DFT results

CaLi2O2 (P-3m1, No. 164) | a calculation of Eu²⁺'s light (r²SCAN+U ΔSCF and a learned potential's force constants) | FWHM of the Eu²⁺ emission band at 300 K: 283 meV
Bi4As2Te3(0001) slab (P-3m1, No. 164) | r²SCAN+rVV10 | IP: 5.26 eV
Sn2MnI6 (P-31m, No. 162) | optB88-vdW | volume: 39.2 Å^3/atom
AlTi6Sb(201) slab (Pm-3, No. 200) | DFT (PBEsol) | surface energy per unit area: 1.89 J/m2